When a (010)-oriented surface of Cd₃S₂Se (No. 9) (d_slab = 7.3 Å) is calculated with r2SCAN, the calculated minimum direct energy gap is 1.914 eV.

We ran r2SCAN on a (100)-oriented surface of YMn₂B₂ (No. 139) (d_slab = 6.9 Å) and found that its calculated electronic band gap is 0.00 eV.

We ran HSE06 on a (100)-oriented surface of Sr₄PbS₅ (No. 139) (d_slab = 6.3 Å) and found that its calculated minimum direct energy gap is 1.137 eV.

When beryllium selenide (No. 164) is calculated with LDA, the harmonic mean of the directional hole effective masses is 0.453 m_e.

When a neutral Te vacancy in USbTe (P4/nmm) (24-atom cell, from the pure elements) is calculated with HSE06 (remark: doubtful: it includes the strain energy of another functional's geometry), the formation energy is 2.92 eV.

We ran PBEsol on VNbO4 (C2/m) and found that its DOS within ~0.4 eV of EF is 0.480 states/eV per atom, its spin polarisation in the vicinity of the Fermi level is 90.81 % and its maximum local spin moment is 1.648 Bohr magnetons.

When the point defect Se_Nb in orthorhombic perovskite potassium niobate (site fraction 1/6) is calculated with SevenNet-0 (machine-learned potential), the ΔE_sub is 7.37 eV.

When Ba2Sr2P2O (I4/mmm) is calculated with SG4, the harmonic mean of the directional hole effective masses is 0.280 m_e.

When orthorhombic cesium lead bromide (No. 62) is calculated with PBEsol, the formation energy per atom is -1.43 eV per atom.

We ran HSE06+D3(BJ) on a 2D sheet of Ag₂RhCl₆ (No. 148) (N = 2 layers) and found that its calculated electronic band gap is 0.00 eV.

When a (100)-oriented surface of ErCu₂Si₂ (No. 139) (d_slab = 3.9 Å) is calculated with SOGGA, the magnetization M is 0.53 Bohr magnetons per atom.

We ran EV93 on the (101) surface of AgCuGa4 (P4/mmm) (13.7 Å film) (remark: doubtful: the cells may differ in a second way, such as a distortion that only some of them made, so their differences needn't come from the stated change) and found that its WF is 3.69 eV.

We ran PBEsol on Hf6N2O (P-31m) and found that its DOS within ~0.4 eV of EF is 0.647 states/eV per atom.

We ran PBEsol on Y₆BS₅ (No. 12) and found that its lowest ω_opt(Γ) (< 0 if imaginary) is 119.3 cm⁻¹.

We ran HSE06 on rubidium triiodide (No. 62) and found that its lattice constant a is 11.01 Å, its unit cell dimension b is 6.922 Å, its unit-cell parameter c is 10.02 Å, its mass density is 4.055 g/cc, its mean nearest-neighbor separation is 3.116 Å and its smallest interatomic separation is 2.843 Å. When it is measured, a = 10.908, b = 6.655, c = 9.711 Å (crystal structure determination, on the paper's own axes).

When a (100)-oriented surface of Ag₂AlBO₄ (No. 82) (d_slab = 9.6 Å) is calculated with HSE06, the IP is 5.92 eV.

When a (101)-oriented surface of Ti₃Mo₂Co (No. 123) (d_slab = 11.6 Å) is calculated with EAM (force field), the surface energy per unit area is 1.97 J m⁻².

When the neutral point defect Va_Se (site 2 of 2) in WMo₃S₄Se₂Te₂ (No. 156) (36-atom host supercell, chemical potentials taken from the elemental phases) is calculated with PET-MAD-S 1.6+D3(BJ) (machine-learned potential), the formation energy is 2.86 eV.

When the point defect Rh_Ir in VMnIr₂ (No. 123) (site fraction 1/16) is calculated with MACE-MPA-0 (machine-learned potential), the ΔE_sub is 0.21 eV.

When the neutral point defect Va_Y (5-fold site) in Y₈NSe₃S₃ (No. 166) (calculated in a cell of 30 atoms) is calculated with HSE06, the DOS within ~0.4 eV of EF is 0.329 states/eV per atom.

When LaYbSe3 (Cmcm) is calculated with PBEsol (remark: doubtful: two programs disagree under PBEsol; 4f levels left out), the calculated electronic band gap is 0.33 eV.

We ran LDA on the point defect Te_S (site 2 of 2) in Hf₅S₄Se₆ (No. 2) (site fraction 1/8) (remark: doubtful: it includes the strain energy of another functional's geometry) and found that its ΔE_sub is 1.46 eV.

We ran HSE06 on Y2CrMnO6 (P21/c) (remark: not the ground state) and found that its maximum local spin moment is 3.455 Bohr magnetons.

When Sn₂Ge₈Se₃S₃Te₄ (No. 38) is calculated with LDA (remark: doubtful: it includes the strain energy of another functional's geometry), the formation energy per atom is -0.20 eV per atom.